formula	space group	case	theory	remark	result	experimental value
Ni2Zn2SbAs	P4mm, tetragonal	-1.5% strain applied along the [001] axis	optB88-vdW	-	atomic volume 15.3 Å³ per atom	-
Ti3V2N5	Immm, orthorhombic	-	PET-MAD-S 1.6 (machine-learned potential)	-	formation enthalpy -1.68 eV/atom	-
ZrNb2MoN4	P-3m1, trigonal	(11-20) in-plane biaxial strain of +2%	PBEsol	-	density of states within about 0.2 eV of the Fermi energy 0.361 states/eV per atom; average in-plane normal stress (+ tensile, − compressive) 12.46 GPa	-
GaS	-	sheet, +1.5% uniaxial strain in its plane, at right angles to a shortest lattice vector	PET-OMAD-S (machine-learned potential)	-	elastic strain energy 1.560 meV per atom; uniaxial stress as force per unit width (positive for tension) 1.160 N/m	-
Lu4Ag2LiCuS8	Cm	-2.25% biaxial strain in the (001) plane	PBEsol	doubtful	average electron effective mass 0.89 m_0	-
Ga2B2N3P	Cm	-	PBE	-	mean first-shell distance at the Ga site 1.958 Å	-
In4Al4P4Sb3As	R3m	+1% biaxial strain in the (0001) plane	PET-MAD-S 1.6 (machine-learned potential)	-	softest optical mode frequency at q = 0 (negative if unstable) 42.24 cm-1	-
SrFe3O4	R-3c, rhombohedral	-	PBE+U	-	formation enthalpy -1.81 eV/atom	-
infinite-layer CaFeO2	P4/mmm, tetragonal	-	PBEsol	-	magnetic moment per atom 0.70 μB/atom	-
Ga4AlP5	R3m	-	SevenNet-0+D3(BJ) (machine-learned potential)	-	elastic stiffness constant C44 23.84 GPa; Poisson's ratio (Voigt–Reuss–Hill average) 0.347; H_V (empirical estimate) 4.106 GPa; polycrystalline longitudinal sound velocity 5.531 km s⁻¹; speed of sound (shear waves, polycrystal) 2.677 km s⁻¹; elastic Debye temperature θ_D 329.1 K	-
ScBi2AlO6	Imm2	-	MACE-MPA-0 (machine-learned potential)	-	atomic volume 13.2 Å³ per atom	-
β-TeO3	-	(0001) in-plane biaxial strain of -4.5%	PBEsol	-	atomic volume 11.0 Å³ per atom	unstrained TeO3 (R-3c): volume 11.27 Å³/atom (diffraction)
TiZrC2	P4/mmm	-	r2SCAN	-	density of states within about 0.2 eV of the Fermi energy 0.131 states/eV per atom; Hill shear modulus 176.2 GPa; isotropic Young's modulus in the Voigt–Reuss–Hill (VRH) scheme 423.8 GPa; elastic stiffness constant C11 467.9 GPa; elastic stiffness constant C12 129.3 GPa; elastic stiffness constant C13 113.1 GPa	-
SbB3N4	Pmm2, orthorhombic	-	rev-vdW-DF2	-	calculated density 3.271 g/cm3; nearest-neighbor distance averaged over all atoms 1.486 Å; lattice constant a 2.641 Å; lattice parameter b 6.529 Å; unit-cell parameter c 6.190 Å; ⟨d_NN⟩ (Sb site, 3-fold coordination) 2.254 Å	-
SnSSe	-	two-dimensional crystal, -1% in-plane biaxial strain	PBEsol	-	nearest-neighbor distance averaged over all atoms 2.616 Å; thickness between the outermost atoms 3.088 Å; smallest first-neighbour distance of sulfur 2.585 Å; maximum distance from S to its first-shell neighbors 2.585 Å	-
TlAuNBi	R3m, rhombohedral	P = 3 GPa	PBE	-	DOS at E_F 0.663 states/eV per atom; mean magnitude of the group velocity on the Fermi surface 6.824 10⁵ m/s	-
Hg4SSe2Te	P3m1, trigonal	-	r2SCAN	-	softest optical mode frequency at q = 0 (negative if unstable) 14.70 cm-1	-
LaTiNO2	Pmma, orthorhombic	lattice fixed to that of LaZrNO2	PBEsol	-	average electron effective mass 0.45 m_0	-
SrPbTi2O6	P4/mmm, tetragonal	uniaxial [001] strain of -3%, laterally clamped	r2SCAN	doubtful	orientationally averaged effective hole mass (harmonic average) 1.669 m_0	-
GeSSe	-	two-dimensional crystal	PBE	doubtful	electron affinity 5.90 eV	-
ZrTi3Si4	Pm	-	LDA	doubtful: it includes the strain energy of another functional's geometry	formation enthalpy -0.86 eV/atom	-
rhombohedral CsGeCl3	R3m, rhombohedral	+1.5% strain applied along the [1-100] axis	GW (G0W0@LDA)	-	calculated band gap E_g 3.77 eV	-
TiMo	Cmmm, orthorhombic	sheared by +3.6% between the [100] and [010] axes	PBEsol	-	softest optical mode frequency at q = 0 (negative if unstable) 174.6 cm-1	-
Sr2PbTiO6	P4/mmm, tetragonal	-	MACE-MPA-0 (machine-learned potential)	-	bulk modulus B_0 131 GPa	-